First-principles data

Compound; Space group; System; Theory; Remark; Result; measured
monoclinic Ti5Sr2Ba3O15; C2/m; -; HSE06; -; volume 12 Å³/atom; -
tetragonal Au2Zr; I4/mmm; -; r2SCAN+D4; in its own antiferromagnetic order; magnetic moment 0.0 μB/atom; -
hexagonal Sn3Y5; P6_3/mcm; -; rVV10; -; "lattice constant a 9.005 Å; lattice constant c 6.586 Å"; a = 8.902, c = 6.536 Å (hexagonal, hP16)
chalcostibite CuSbS2; Pnma; -; r2SCAN+rVV10; -; highest phonon at Γ with LO-TO splitting 348 cm⁻¹; -
trigonal lead germanate (Pb5Ge3O11); P3; -; r2SCAN+D4; -; volume 17 Å³/atom; volume = 16.95 Å³/atom (298 K, diffraction)
monoclinic tungsten tetrachloride (WCl4); C2/m; -; r2SCAN0; -; calculated least direct gap 2.29 eV; -
cubic cobalt monoxide; Fm-3m; -; PBE; -; volume 9 Å³/atom; volume = 9.71 Å³/atom (diffraction)
tetragonal TiCu2Rb2S4; P4_2/mcm; -; LDA; -; "lattice constant a 5.438 Å; lattice constant c 12.864 Å"; a = 5.605, c = 13.154 Å (153 K, diffraction)
perovskite sodium manganese trifluoride; -; -; LDA; in its own antiferromagnetic order; magnetic moment 0.0 μB/atom; -
cubic perovskite cesium calcium chloride; -; -; rev-vdW-DF2; -; lattice constant a 5.374 Å; a = 5.396 Å (perovskite)
tetragonal spinel lithium zinc niobate; -; -; r2SCAN+D4; -; formation energy -2.5 eV/atom; -
orthorhombic iridium diselenide (IrSe2); Pnma; -; HSE06; -; "lattice constant a 20.953 Å; lattice constant b 3.748 Å; lattice constant c 5.941 Å"; a = 20.94, b = 3.74, c = 5.93 Å (diffraction, on the paper's own axes)
tetragonal gadolinium cuprate (Gd2CuO4); I4/mmm; -; PBEsol; -; calculated band gap 0.0 eV; band gap = 1.41 eV (powder, diffuse reflectance)
Rh; Fm-3m; -; RPBE; -; volume 14 Å³/atom; volume = 13.75 Å³/atom (diffraction)
L12 ZrRh3; Pm-3m; -; revPBE; -; formation energy -0.7 eV/atom; -
tetragonal Na3PS4; P-421c; -; optB86b-vdW; -; "lattice constant a 6.909 Å; lattice constant c 7.041 Å"; a = 6.954, c = 7.088 Å (298 K, powder XRD)
pyrite-type OsS2; Pa-3; -; revPBE; -; formation energy -0.3 eV/atom; formation enthalpy = -146 kJ/mol (298 K)
hexagonal holmium manganite (HoMnO3); P6_3cm; -; r2SCAN; -; bulk modulus 174 GPa; -
perovskite lanthanum rhodate; -; -; SCAN; -; volume 12 Å³/atom; volume = 12.43 Å³/atom (294 K, diffraction)
cubic La3Se4; I-43d; -; r2SCAN+rVV10; -; formation energy -2.3 eV/atom; formation enthalpy = -1340 kJ/mol (298 K)
Pb4V2O4(Se2O5)(SeO3)4; Fdd2; -; PBEsol; -; "lattice constant a 12.218 Å; lattice constant b 24.954 Å; lattice constant c 13.054 Å"; a = 12.215, b = 25.029, c = 13.015 Å (296 K, diffraction, on the paper's own axes)
defect chalcopyrite HgGa2S4; I-4; -; r2SCAN+D4; -; "lattice constant a 5.553 Å; lattice constant c 10.199 Å"; a = 5.507, c = 10.23 Å (tetragonal)
orthorhombic Fe2CuS3; -; -; revTPSS; in its own antiferromagnetic order; magnetic moment 0.0 μB/atom; -
cubic spinel cadmium chromite; -; -; PBEsol+U, on the crystal relaxed again in that, with a U of 2.8 eV on Cr; -; highest phonon at Γ with LO-TO splitting 667 cm⁻¹; -
hexagonal InSc3; -; -; r2SCAN; -; volume 23 Å³/atom; volume = 23.13 Å³/atom (diffraction)
monoclinic V4Ba2Te3O18; C2/c; -; rev-vdW-DF2; -; volume 15 Å³/atom; volume = 15.09 Å³/atom (293 K, diffraction)
La4Cu6MnS10; P-1; -; HSE06; -; calculated least direct gap 2.53 eV; -
triclinic thallium antimony sulfide; -; after r2SCAN+rVV10 structural relaxation; HSE06; -; calculated band gap 1.9 eV; band gap = 1.67 eV (direct)
trigonal Bi2Ba3TeO9; P-3c1; -; LAK; -; formation energy -2.1 eV/atom; -
TiOBr; Pmmn; -; SCAN; -; formation energy -2.4 eV/atom; -
trigonal Bi2Cs3I6Cl3; P-3m1; -; rev-vdW-DF2; -; formation energy -1.2 eV/atom; -
triclinic tungsten oxide tetrafluoride (WOF4); P-1; -; HSE06+D3; D3 may have made this false; calculated band gap 6.4 eV; -